Q: What does DFT (r2SCAN) give for Ag₂Al₅Cu₂Ni(010) surface (Cm, #8) (4.1 Å film)?
A: The E_vac − EF is 4.5 eV.

Q: What does DFT (LDA) give for the (001) surface of KFeCl3 (Pnma) (21.3 Å film)?
A: The E_vac − EF is 4.2 eV.

Task: estimate the DFT (PBEsol) result for a neutral Mo vacancy defect in Al₁₀MoNb (R3̄, #148) (48-atom cell, from the pure elements).
Answer: ΔEf 3.0 eV

Task: estimate the MACE-MPA-0 (machine-learned potential) result for ordered Mg₀.₇₅Zn₀.₂₅O(112̄0) surface (P3m1, #156) (6.4 Å film).
Answer: surface energy σ 1.2 J/m^2

Task: estimate the Buckingham (force field) result for a (010)-oriented surface of TiO₂ (titania) (Pnma, #62) (5.7 Å film).
Answer: surface energy σ 0.7 J/m^2
As measured, TiO2 (rutile, P42/mnm) has a mean surface energy of 2.2 J/m² (anhydrous surface).

Q: What does DFT (r2SCAN) give for a (010)-oriented surface of AgCuS (silver copper sulfide) (Cmcm, #63) (10.1 Å film)?
A: The surface energy σ is 0.4 J/m^2.

Q: What does DFT (PBEsol) give for the (11-20) surface of MgCdSe2 (P3m1) (6.4 Å film)?
A: The valence band maximum below the vacuum level is 6.0 eV.

Task: estimate the DFT (PBE) result for a neutral O vacancy defect in ZnCr₂O₄ (zinc chromite) (I4₁/amd, #141) (28-atom cell).
Answer: calculated largest spacing between adjacent energy levels near the Fermi level 0.827 eV and calculated HOMO-LUMO gap 0.827 eV

Task: estimate the hybrid DFT (HSE06) result for α-AlHO₂(110) surface (6.9 Å film).
Answer: valence band maximum below the vacuum level 7.2 eV

Q: What does DFT (PBEsol) give for a neutral Al-on-P antisite in Al₂NP (P3m1, #156) (36-atom cell)?
A: The mean outward displacement of first-shell atoms from the defect site is -0.016 Å and the largest displacement of a host atom is 0.542 Å.

Task: estimate the DFT (PBE) result for Ga₂InO₆Sc(101̄0) surface (P3̄m1, #164) (8.6 Å film).
Answer: calculated direct band gap 1.940 eV

Task: estimate the HSE06@PBE result for a sheet of beta-gallium(II) selenide (P6₃/mmc, #194) (2 layers).
Answer: valence band maximum below the vacuum level 5.9 eV
Experimentally, GaSe (P-6m2) has an ionisation energy of 5.4 eV (ultraviolet photoemission in ultrahigh vacuum).

Q: What does DFT (PBE) give for a neutral Zn vacancy defect in ordered Cd₀.₅Zn₀.₅S (R3m, #160) (28-atom cell, from the pure elements) (remark: doubtful: it includes the strain energy of another functional's geometry)?
A: The ΔEf is 3.9 eV.

Q: What does PBE+D3 give for CuZn(112̄0) surface (R3̄m, #166) (7.9 Å film) (remark: doubtful: it includes the strain energy of another functional's geometry)?
A: The surface energy σ is 1.9 J/m^2.

Q: What does DFT (LDA) give for PtSiZr(110) surface (F4̄3m, #216) (4.3 Å film) (remark: doubtful: it includes the strain energy of another functional's geometry)?
A: The surface energy σ is 2.3 J/m^2.

Task: estimate the PBE+D3 result for ordered Sn₀.₅Ge₀.₅O₂(100) surface (Cmmm, #65) (12.9 Å film).
Answer: valence band maximum below the vacuum level 7.9 eV

Task: estimate the DFT (PBE) result for CoAs2 (P21/c) (remark: doubtful: it includes the strain energy of another functional's geometry).
Answer: enthalpy of formation -0.3 eV atom⁻¹
Experimentally, CoAs2 (P21/c) has a formation enthalpy of -92.1 kJ/mol.

Task: estimate the rVV10 result for a sheet of FePTe₃.
Answer: EA 4.8 eV

Task: estimate the DFT (PBEsol) result for Co₃Fe₈Ni (Pm3̄m, #221).
Answer: near-Fermi-level density of states (DOS, window half-width ≈ 0.4 eV) 0.903 states/eV per atom, spin polarization near EF -51.09 % and highest spin moment of any atom 2.674 μ_B

Q: What does PET-OMAD-S (machine-learned potential) give for a sheet of ordered WTe₁.₅S₀.₅?
A: The enthalpy of formation is -0.2 eV atom⁻¹.

Task: estimate the DFT (PBE) result for ordered Hf₀.₂₅Ti₀.₇₅(110) surface (Pmmm, #47) (4.9 Å film).
Answer: near-Fermi-level density of states (DOS, window half-width ≈ 0.2 eV) 1.793 states/eV per atom

Task: estimate the DFT (PBE) result for ordered Sn₀.₅Ge₀.₂₅Si₀.₂₅(112̄0) surface (R3m, #160) (8.7 Å film, hydrogen-capped).
Answer: calculated band gap 0.9 eV

Q: What does PBE0@PBE give for Cl₄PbSr (R3̄m, #166)?
A: The calculated band gap is 6.0 eV.

Task: estimate the DFT (LDA) result for S-site P (site 6 of 6) in Mo₃S₆Te₂V (P3m1, #156) (1 in 18).
Answer: near-Fermi-level density of states (DOS, window half-width ≈ 0.4 eV) 0.283 states/eV per atom, spin polarization near EF -18.81 %, total spin magnetic moment of the cell 2.545 μ_B and highest spin moment of any atom 0.893 μ_B

Q: What does DFT (PBEsol) give for Zn-site Ga (site 2 of 4) in S₂SeZn₃ (R3, #146) (1 in 12)?
A: The cell length a is 6.722 Å, the cell length c is 18.95 Å, the average distance from the dopant site to its 4 nearest neighbors is 2.495 Å and the relative change in volume per atom is 1.566 %.

Task: estimate the vdW-DF result for Ge₂NiPd(010) surface (P2₁/m, #11) (7.0 Å film).
Answer: E_vac − EF 4.4 eV

Q: What does DFT (r2SCAN) give for a neutral Nb-on-Hf antisite in Al₂C₂HfNb₃ (P3m1, #156) (32-atom cell)?
A: The mean outward displacement of first-shell atoms from the defect site is -0.016 Å and the largest displacement of a host atom is 0.059 Å.

Q: What does DFT (PBEsol) give for a (100)-oriented surface of GaSb (gallium antimonide) (I4̄m2, #119) (8.2 Å film)?
A: The near-Fermi-level density of states (DOS, window half-width ≈ 0.2 eV) is 0.397 states/eV per atom.

Task: estimate the DFT (PBEsol) result for Sb substituting for Pb in Sn2PbSi (P21/m) (1 in 8).
Answer: near-Fermi-level density of states (DOS, window half-width ≈ 0.4 eV) 0.172 states/eV per atom

Task: estimate the DFT (PBE) result for Li2AgAlN2 (Pmn21).
Answer: cell length a 3.218 Å, unit cell dimension b 8.269 Å and cell length c 4.843 Å

Q: What does PET-OMat-S (machine-learned potential) give for AlIn₂P₂Sb (Imm2, #44) (remark: without LO-TO splitting)?
A: The highest Γ-point phonon frequency is 355 cm-1.

Task: estimate the DFT (PBEsol) result for Si2CSn (Cm).
Answer: atomic volume 18 Å3/atom